Simulation summary

MGGAC predicts that a Pb-for-Sc substitution (Pb_Sc) in rhombohedral Y2ScAlO6 [R-3] (1 in 4) (remark: doubtful) has a calculated widest gap near the Fermi level of 2.374 eV.
HSE06 gives a P-for-N substitution (P_N) (next to 1 Al, 4 Sc and 1 Y) in orthorhombic YSc2AlN4 [Cmmm] (1 in 16) a calculated widest gap near the Fermi level of 0.824 eV and a calculated gap between filled and empty levels of 0.824 eV.
PBEsol gives trigonal Mg4CdZn3O8 [P3m1] a calculated widest gap near the Fermi level of 0.800 eV and a calculated gap between filled and empty levels of 0.800 eV.
N12 predicts that Y substituting for Mg in Mg2PN3 [Cmc21] (1 in 16) has a calculated widest gap near the Fermi level of 3.249 eV and a calculated gap between filled and empty levels of 0.000 eV. In experiments on undoped Mg2PN3 (Cmc21), the band gap is 5.0 eV (powder, diffuse reflectance).